{"formula": "TiNbRh6Pb4", "sg": "Cmmm", "xc": "optB88-vdW", "calculated band gap [eV]": 0.00}
{"formula": "C3Ti2V2", "sg": "R3m, No. 160", "case": "12 GPa", "xc": "MS0", "calculated band gap [eV]": 0.00}
{"formula": "Mg3STe4Zn2", "sg": "R3m, No. 160", "xc": "HSE06", "calculated band gap [eV]": 1.67}
{"formula": "Pd2CoNiGe2", "sg": "P-4m2", "xc": "HSE06", "calculated band gap [eV]": 0.00}
{"formula": "Cd2Pb2Se5Sn", "sg": "P-1, No. 2", "xc": "HSE06", "calculated band gap [eV]": 0.88}
{"formula": "Ba2IrO4", "sg": "I4/mmm, No. 139", "case": "with the lattice vectors of Sr2IrO4", "xc": "HSE06", "calculated band gap [eV]": 0.00, "experiment": "Ba2IrO4 (I4/mmm): band gap 0.11 eV (film, 295 K, optical absorption edge)"}
{"formula": "MoO5Sr2", "sg": "I4mm, No. 107", "xc": "r2SCAN", "calculated band gap [eV]": 3.35}
{"formula": "gallium antimonate", "sg": "C2/m, No. 12", "xc": "HSE06", "calculated band gap [eV]": 3.22}
{"formula": "HfSSi", "sg": "P4/nmm, No. 129", "xc": "HSE06", "calculated band gap [eV]": 0.00, "experiment": "band gap 0 eV (PbFCl-type tetragonal, metallic, no gap)"}
{"formula": "Ca3GeO", "sg": "Imma, No. 74", "case": "+1% [100] uniaxial strain", "xc": "HSE06", "calculated band gap [eV]": 0.58, "experiment": "Ca3GeO (Imma): optical gap 0.8 eV (from a Tauc plot for a direct gap, at room temperature, by diffuse reflectance, on a pressed powder)"}
{"formula": "Mg2Rb4SiSn", "sg": "Amm2, No. 38", "case": "with the lattice vectors of Cs4Mg2SnSi", "xc": "GW (G0W0 from r²SCAN)", "calculated band gap [eV]": 0.39}
{"formula": "cyclohexasulfur (elemental sulfur)", "case": "8 GPa", "xc": "DSH", "calculated band gap [eV]": 2.65, "experiment": "S (Fddd) at ambient pressure: band gap 2.6 eV (300 K)"}
{"formula": "ordered ZrSe1.2Te0.8", "sg": "P-3m1, No. 164", "case": "(0001) plane strained biaxially by +1%, remaining dimensions unchanged", "xc": "LDA", "calculated band gap [eV]": 0.00}
{"formula": "europium hydride chloride", "sg": "P4/nmm, No. 129", "case": "+1% uniaxial deformation along [110], cell otherwise fixed", "xc": "PBEsol", "remark": "doubtful: the gap is so narrow that the bands may be crossed or inverted", "calculated band gap [eV]": 0.09}
{"formula": "Ag2Ga2Y", "sg": "I4/mmm, No. 139", "case": "10 GPa", "xc": "SCAN+rVV10", "calculated band gap [eV]": 0.00}
{"formula": "BiIn4S3", "sg": "I4/mmm, No. 139", "case": "3 GPa", "xc": "HSE06", "calculated band gap [eV]": 0.00}
{"formula": "nickel monogermanide", "sg": "P213, No. 198", "case": "+2% uniaxial deformation along [111], cell otherwise fixed", "xc": "r2SCAN", "calculated band gap [eV]": 0.00}
{"formula": "In5Ga3Bi8", "sg": "C2/m", "xc": "HSE06", "calculated band gap [eV]": 0.00}
{"formula": "Bi2PbO5", "sg": "Cmc21", "case": "on the lattice of Bi2GeO5", "xc": "HSE06", "calculated band gap [eV]": 1.51}
{"formula": "Cs2H6Si", "sg": "Fm-3m, No. 225", "case": "+2% [001] uniaxial strain", "xc": "LDA", "calculated band gap [eV]": 2.11}
{"formula": "CaIrPb2", "sg": "Cmcm, No. 63", "case": "(001) plane strained biaxially by +2%, remaining dimensions unchanged", "xc": "HSEsol", "calculated band gap [eV]": 0.00}
{"formula": "O4PbPt", "sg": "P2/m, No. 10", "case": "with the lattice vectors of SnPtO4", "xc": "QSGW", "calculated band gap [eV]": 1.95}
{"formula": "UIr2Si2", "sg": "I4/mmm", "xc": "HISS", "calculated band gap [eV]": 0.00, "experiment": "UIr2Si2 (CaBe2Ge2 type, P4/nmm): band gap 0 eV (a metal, no gap)"}
{"formula": "barium ruthenium trioxide", "sg": "P63mc, No. 186", "case": "(10-10) plane strained biaxially by -1.5%", "xc": "PBEsol+DMFT", "calculated band gap [eV]": 0.00}
{"formula": "TaNbN2", "sg": "Imm2", "case": "-3% biaxial strain in the (001) plane, other dimensions held", "xc": "SCAN", "calculated band gap [eV]": 0.36}
{"formula": "Au3W", "sg": "Pmmn, No. 59", "xc": "HSE06", "calculated band gap [eV]": 0.00}
{"formula": "Ba2BiO6Os", "sg": "R-3, No. 148", "xc": "HSE12s", "calculated band gap [eV]": 2.18}
{"formula": "Sr2VO4", "sg": "I4/mmm", "case": "on the lattice of Sr2SiO4", "xc": "PBEsol+DMFT", "calculated band gap [eV]": 0.00, "experiment": "Sr2VO4 (I4/mmm): band gap 0.2 eV (film, optical conductivity)"}
{"formula": "PPt", "sg": "R-3m, No. 166", "case": "(0001) plane strained biaxially by -4.5%, remaining dimensions unchanged", "xc": "TASK", "calculated band gap [eV]": 0.00}
{"formula": "Na2CO3", "sg": "P63/mmc", "case": "-0.5% biaxial strain in the (0001) plane", "xc": "evGW@r²SCAN", "calculated band gap [eV]": 7.23}
{"formula": "rock-salt indium(II) selenide", "case": "1.5 GPa", "xc": "SG4", "calculated band gap [eV]": 0.00, "experiment": "InSe (phase not stated) at ambient pressure: band gap 1.25 eV"}
{"formula": "MgPb2SnTe4", "sg": "P2/m, No. 10", "xc": "PBEsol", "remark": "doubtful: the gap is so narrow that the bands may be crossed or inverted", "calculated band gap [eV]": 0.02}